DFT results

formula & space group & case & method & remark & formation energy [eV per atom] & lab value \\
\hline
tetragonal Pd2 Pt1 Sc1 & No. 123 & - & HSE06 & - & -1.10 & - \\
Ga5B3P8 & R3m & - & PET-MAD-S 1.6 (machine-learned potential) & - & -0.28 & - \\
monoclinic arsenious sulfide & No. 12 & - & MS0 & doubtful: it includes the strain energy of another functional's geometry & -0.08 & As2S3 (α, orpiment, P21/c): formation enthalpy -85.8 kJ/mol (298.15 K) \\
tetragonal Al2 Ni3 Zn1 & No. 123 & - & r²SCAN & - & -0.54 & - \\
VCrIr3Ni3 & P-6m2 & - & PBEsol & - & -0.24 & - \\
PbSi6C & P-42m & - & MS2 & doubtful: it includes the strain energy of another functional's geometry & 0.46 & - \\
orthorhombic Ba2 Na1 Sr1 & No. 65 & - & r²SCAN & - & 0.01 & - \\
PbWO4 & Cmcm & - & r2SCAN+rVV10 & doubtful: it includes the strain energy of another functional's geometry & -2.08 & PbWO4 (I41/a): formation enthalpy -1121 kJ/mol (298 K) \\
BaSi2 & P4332 & - & LDA & doubtful: it includes the strain energy of another functional's geometry & -0.41 & BaSi2 (Pnma): formation enthalpy -140 kJ/mol, or -0.484 eV/atom (powder, Knudsen effusion vapour pressures) \\
hexagonal dizirconium silicide & No. 194 & - & PET-OMat-S (machine-learned potential) & - & -0.58 & Zr2Si (I4/mcm): formation enthalpy -210 kJ/mol, or -0.724 eV/atom (298 K) \\
hexagonal K1 Lu1 O2 & No. 194 & - & LDA & doubtful: it includes the strain energy of another functional's geometry & -3.12 & - \\
tetragonal Hf1 In1 Ru2 & No. 123 & - & optB88-vdW & - & -0.42 & - \\
trigonal Cu3 In2 & No. 164 & - & WC & doubtful: it includes the strain energy of another functional's geometry & 0.02 & - \\
orthorhombic B4 Ta1 Ti1 & No. 47 & (1,1) superlattice & AM05+SOC & doubtful: it includes the strain energy of another functional's geometry & -0.96 & - \\
tetragonal As2 In3 P1 & No. 119 & - & LDA & - & -0.20 & - \\
Ga2SSe2 & Imm2 & - & r2SCAN+D3(BJ) & doubtful: it includes the strain energy of another functional's geometry & -0.75 & - \\
tetragonal Ag2 Hf1 Pt1 & No. 139 & - & SOGGA & - & -0.42 & - \\
tetragonal Ag2 Hg1 Pb1 Te4 & No. 121 & - & SG4 & - & -0.01 & - \\
tetragonal Al6 Mo1 Nb1 & No. 123 & - & HSE06 & - & -0.41 & - \\
ZrCrN & P4/nmm & - & PBEsol & - & -1.19 & - \\
orthorhombic Cu1 Pt3 Ti4 & No. 47 & - & HSE06 & - & -0.74 & - \\
cubic Cr1 Ga4 & No. 229 & - & r²SCAN & - & -0.11 & - \\
orthorhombic Cr1 Rh2 & No. 63 & - & SevenNet-0 (machine-learned potential) & doubtful: it relaxed to a cell whose proportions differ from the given one's by over 8% & -0.10 & - \\
Rb2Mg2PAs & P4mm & - & mBEEF & - & -0.77 & - \\